At the PBE level, HfZr3S8 in I-42m (at 1 GPa) shows a volume of 20.7 Å³ per atom. At the PET-OMAD-S (machine-learned potential) level, KMgAs in P4/nmm (+3% biaxial strain in the (100) plane) shows an energy relative to the unstrained cell of 8.482 meV/atom and a mean in-plane stress, positive in tension of 1.598 GPa. At the GW (G0W0@PBE) level, wurtzite magnesium sulfide in P6$_{3}$mc, no. 186 (+0.8% (0001) biaxial strain) shows a calculated band gap of 5.00 eV. According to PBE, G-phase Zr$_{6}$Co$_{16}$Si$_{7}$ has a lattice constant a of 11.38 Å. In experiments on it, a = 11.417 Å (Mg6Cu16Si7 type). At the PBE level, AlB2-type lutetium diboride shows a volume of 11.2 Å³ per atom. In the lab, it shows a volume of 11.26 Å³/atom (diffraction). At the PBEsol level, ZnSiO3 in Imm2 (+1% biaxial strain in the (010) plane) shows a volume of 8.9 Å³ per atom. As measured, unstrained ZnSiO3 (C2/c) has a volume of 11.05 Å³/atom (diffraction). At the PBEsol level, thiospinel nickel cobalt sulfide ([001] axis strained uniaxially by -1.5%) shows a density of states within about 0.4 eV of the Fermi level of 0.516 states/eV per atom, an energy relative to the unstrained cell of 1.780 meV/atom and a uniaxial stress, positive in tension of -2.566 GPa. At the r²SCAN+D4 level, rhombohedral ordered Ga$_{0.6}$Al$_{0.4}$As in R3m, no. 160 shows a hole mass (harmonic mean over directions) of 0.186 m_e. According to PBE, cubic Fe$_{3}$Pb in Fm-3m, no. 225 has a density of states within about 0.2 eV of the Fermi level of 0.855 states/eV per atom, a mean Fermi velocity of 3.313 10⁵ m/s, a spin polarisation near the Fermi level of -43.03 % and a largest spin moment on one atom of 2.619 μB. According to PET-OMat-S (machine-learned potential), tetragonal Sr$_{2}$FeOsO$_{6}$ in P4/mmm, no. 123 has a shear modulus (Hill average) of 72.55 GPa, a Young's modulus (Hill average) of 187.7 GPa, an elastic constant C11 of 246.2 GPa, an elastic constant C12 of 100.2 GPa, an elastic constant C13 of 104.4 GPa and an elastic constant C33 of 253.9 GPa. According to PBEsol, tetragonal ordered Ba$_{0.5}$Ca$_{0.5}$SnO$_{3}$ in P4/mmm, no. 123 (remark: doubtful) has a hole mass (harmonic mean over directions) of 1.030 m_e. At the r²SCAN level, tetragonal tin dioxide in P4$_{2}$/mnm, no. 136 (constrained to the PbO$_{2}$ lattice) (remark: without LO-TO splitting) shows a highest zone-center phonon frequency of 590 cm⁻¹. Experimentally, unstrained SnO2 (rutile, P42/mnm) has a highest zone-centre phonon of 779.5 cm⁻¹ (powder, 80 K, Raman spectroscopy). At the optB86b-vdW level, tetragonal Pb$_{2}$F$_{2}$ClBr in P4mm, no. 99 shows a mean electron effective mass of 0.46 electron masses. At the PET-OMAD-S (machine-learned potential) level, CsCl-type AgZn (+2% (001) biaxial strain) shows an energy relative to the unstrained cell of 1.294 meV/atom and a mean in-plane stress, positive in tension of 0.768 GPa. At the GW (G0W0@PBEsol) level, BaTiO3 in Amm2 (+1.5% uniaxial strain along [001]) shows a calculated smallest direct gap of 4.298 eV. In experiments on unstrained BaTiO3 (tetragonal, P4mm), the smallest direct gap is 3.05 eV (single crystal, 298 K, from k^2 extrapolation, optical absorption edge). At the AM05 level, B2 LaMg shows a formation energy of -0.10 eV per atom. In the lab, it shows a formation enthalpy of -0.126 eV/atom (β-brass type, 292 K). At the MACE-MPA-0 (machine-learned potential) level, SnSi3Ge4 in P3m1 (+2.4% biaxial strain in the (0001) plane) shows a volume of 24.4 Å³ per atom. At the PBEsol level, rhombohedral ordered Cd$_{0.5}$Zn$_{0.5}$SnO$_{3}$ in R3, no. 146 shows a hole mass (harmonic mean over directions) of 2.428 m_e, a shear modulus (Hill average) of 44.93 GPa, a Young's modulus (Hill average) of 122.4 GPa, an elastic constant C11 of 276.1 GPa and an elastic constant C12 of 143.7 GPa. At the PBE level, orthorhombic ordered Ba$_{0.5}$Sr$_{0.5}$ZrO$_{3}$ in Amm2, no. 38 shows a calculated band gap of 3.32 eV. According to PBE, SiSn in R3m (-0.75% uniaxial strain along [11-20]) has a density of states within about 0.2 eV of the Fermi level of 0.111 states/eV per atom, an energy relative to the unstrained cell of 0.295 meV/atom and a uniaxial stress, positive in tension of -0.491 GPa. At the LDA level, trigonal ordered ZnS$_{0.875}$Se$_{0.125}$ in P3m1, no. 156 (uniaxial ε_[0001] = +3%, ε$_{⊥}$ = 0) shows a calculated band gap of 1.33 eV. According to PBEsol, orthorhombic GeTiO$_{3}$ in Amm2, no. 38 has a calculated smallest direct gap of 2.285 eV. At the WC level, CdGeAs2 in Aem2 (remark: doubtful: it includes the strain energy of another functional's geometry) shows an energy relative to the I-42d order of 30.01 meV/atom. At the PBEsol level, orthorhombic HfZr$_{2}$CN$_{2}$ in Imm2, no. 44 (shear strain of +1.8% between the [010] and [100] directions) shows a mean distance to the nearest neighbour of 2.274 Å, a shortest distance from Hf to its first shell of neighbours of 2.257 Å and a longest distance from Hf to its first shell of neighbours of 2.284 Å. According to PBE+D3(BJ), monoclinic ordered Mg$_{0.25}$Zn$_{0.75}$Te in Cm, no. 8 has a hole mass (harmonic mean over directions) of 0.262 m_e. According to LDA, orthorhombic BiVN$_{2}$F$_{2}$ in Cmmm, no. 65 (shear strain of +6.75% between the [001] and [100] directions) has a net magnetic moment of 0.16 μB per atom. At the r²SCAN level, monoclinic ordered Cd$_{2}$P$_{3}$I$_{0.5}$Cl$_{0.5}$ in C2, no. 5 shows a mean electron effective mass of 0.33 electron masses. According to r²SCAN, rhombohedral InAlO$_{3}$ in R32, no. 155 (uniaxial ε_[0001] = +2.25%, ε$_{⊥}$ = 0) has a mean electron effective mass of 0.28 electron masses. According to PBE, cubic Dy$_{6}$Ni$_{13}$Zn$_{4}$ in Im-3m, no. 229 has a formation energy of -0.46 eV per atom. According to MACE-MPA-0 (machine-learned potential), orthorhombic AgCu$_{4}$NiSn$_{2}$ in Amm2, no. 38 (remark: without LO-TO splitting) has a highest zone-center phonon frequency of 192 cm⁻¹. According to SevenNet-0 (machine-learned potential), wurtzite GaN in P63mc (remark: without LO-TO splitting) has a highest zone-center phonon frequency of 633 cm⁻¹. When it is measured, the highest zone-centre phonon is 692 cm⁻¹ (300 K, inelastic x-ray scattering). At the AM05 level, cubic Au$_{3}$Cd in Pm-3m, no. 221 (under an applied pressure of 6 GPa) shows a lowest optical phonon at the zone centre (negative if imaginary) of 86.53 cm⁻¹.